Au4HfS4 [I-42m] was studied in DFT (PBE), where its mean atomic volume equals 23.3 Å³/atom.
V [Im-3m] was studied in DFT (PBE), where its mean atomic volume equals 13.5 Å³/atom. As measured, it has a volume of 13.83 Å³/atom (diffraction).
Within DFT (PBEsol), Ba<sub>2</sub>S<sub>3</sub> [I4<sub>1</sub>md] (+1.5% uniaxial strain along [001]) is found to have a mean atomic volume of 27.6 Å³/atom.
Within rigid-ion Morse (force field), Ba3ZrTi2O9 [P4/mmm] (-1.2% biaxial strain in the (001) plane) is found to have a mean atomic volume of 13.3 Å³/atom.